Simulation summary

* hexagonal CaLiAl [P6̄2m, hexagonal]: TM (remark: doubtful) DOS near EF (about ±0.2 eV) 0.995 states/eV per atom
* tetragonal HfZr₂Cu [P4/mmm, tetragonal], +1.6% biaxial strain in (001), no Poisson relaxation: sX-LDA theoretical band gap Eg 0.00 eV
* Cu2Al2SeS3 [C2]: B3PW91 theoretical band gap Eg 3.17 eV
* orthorhombic Mg₅CdTe₂SSe₃ [Pmm2, orthorhombic]: vdW-DF2 E_f -1.03 eV per atom
* tetragonal MgLa₂Y [P4mm, tetragonal], (001) plane strained biaxially by +0.8%: SOGGA V/N 30.5 Å3/atom
* FeCo2In4 [I4/mmm]: r2SCAN DOS near EF (about ±0.2 eV) 0.620 states/eV per atom, spin polarisation in the vicinity of the Fermi level -46.51 %, maximum local spin moment 2.501 Bohr magnetons
* monoclinic SrCuYSe₃ [P2₁/m, monoclinic]: revPBE0 theoretical band gap Eg 2.25 eV
* zinc-blende CdTe [F-43m], at 3 GPa: PET-OMAD-S (machine-learned potential) V/N 32.1 Å3/atom [expt.: CdTe (F-43m) at ambient pressure: volume 34.01 Å³/atom (diffraction)]
* RbCdIrI3BrCl2 [P1]: HSE06 highest Γ-point phonon frequency of the simulation cell 313.3 cm⁻¹, RbCdIrBr₄Cl₂–RbCdIrI₄Cl₂ mixing energy (C2 endmembers as reference) 0.672 meV/atom
* tetragonal LiAlS₂ [I4̄2d, tetragonal]: r2SCAN V/N 19.8 Å3/atom
* tetragonal Li₃Hg₂In₃Te₈ [P4̄, tetragonal]: SevenNet-l3i5 (machine-learned potential) V/N 34.8 Å3/atom
* tetragonal Sc₂ZrTiAg₈ [I4/mmm, tetragonal]: HSE06 DOS near EF (about ±0.4 eV) 0.284 states/eV per atom, spin polarisation in the vicinity of the Fermi level 5.31 %, maximum local spin moment 1.194 Bohr magnetons
* IrCu [P4/nmm]: PBEsol DOS near EF (about ±0.2 eV) 0.722 states/eV per atom, mean carrier speed at the Fermi energy 3.320 10⁵ m/s, G_VRH 115.8 GPa, Hill-averaged Young's modulus 300.2 GPa, C11 437.9 GPa, C12 167.6 GPa
* Mo2RuIr5Al4 [I4/mmm], -0.8% uniaxial strain along [100]: r²SCAN+SOC DOS near EF (about ±0.4 eV) 0.293 states/eV per atom
* cubic Mn₃Ni [Pm3̄m, cubic]: GAM (remark: doubtful; without LO-TO splitting) highest-frequency Γ mode without LO–TO splitting 288 cm⁻¹
* K2Li2SnTe4 [Fmm2], +2.4% biaxial strain in the (001) plane: r2SCAN static dielectric constant ε0 10.2